Formula; Symmetry; Case; experiment; Functional; Result
HfTi₂BaO₆; #155; at 3 GPa; -; PBEsol; ΔV/V -1.871 %
Ti₂SrBaO₆; #6; -; -; PBEsol; CBM effective mass 0.75 m_e
B1 LaAs; -; -; volume 29.09 Å³/atom (diffraction); r2SCAN; atomic volume 29.8 Å3/atom
Ni₂Pt; #63; -; -; MEAM (force field); atomic volume 12.3 Å3/atom